DFT results

GGA-PBEsol predicts that Sr$_2$ZrO$_2$Te$_2$ [I4/mmm, No. 139] has a k (193 nm) of 2.095. r²SCAN gives ZrTa$_2$Mo$_2$C$_5$ [C2/m, No. 12] (+3% biaxial strain in (100), no Poisson relaxation) a mean nearest-neighbor separation of 2.167 angstrom, a shortest Zr–X distance (X in the first shell) of 2.311 angstrom and a longest Zr–X distance (X = first-shell neighbor) of 2.358 angstrom. LDA gives L12-ordered CoPt$_3$ (parallel spins) a total magnetic moment per atom of 0.66 Bohr magnetons per atom. In the lab, Co0.25Pt0.75 (Pm-3m) shows a saturation moment per atom of 0.7 μB. vdW-DF2 predicts that Sr2Ca2AsBiO [I4mm] has a calculated direct gap E$_g$,dir of 1.093 eV.